Calculated properties

formula  symmetry  functional  result  expt.
VInO3  P63mc, no. 186  r²SCAN+U  calculated Eg^dir 0.31 eV  -
ZrPbO3  R3c, no. 161  hybrid DFT (HSE06)  calculated Eg^dir 4.13 eV  -
PtSe  P42/m  hybrid DFT (HSE06)  calculated Eg^dir 1.19 eV; crystallographic density Dx 11.57 g/cm3; energy relative to competing phases 17 meV atom⁻¹  -
RbCoMn2O6  P-31m  r²SCAN+U  calculated Eg^dir 2.71 eV  -
SnBi2S4  Pnma, no. 62  DFT (r2SCAN)  calculated Eg^dir 1.02 eV  -
OsFeCa2O6  Cm, no. 8  r²SCAN+U  calculated Eg^dir 1.24 eV; calculated electronic band gap Eg with SOC included 0.95 eV  OsFeCa2O6 (P21/c): band gap = 1.2 eV
delafossite YCuO2  R-3m  hybrid DFT (HSE06)  calculated Eg^dir 4.02 eV; calculated electronic band gap Eg with SOC included 3.90 eV  YCuO2 (phase not stated): optical gap = 3.5 eV
Cs2S2O6  P63mc, no. 186  hybrid DFT (HSE06)  calculated Eg^dir 7.05 eV; calculated electronic band gap Eg with SOC included 7.05 eV  -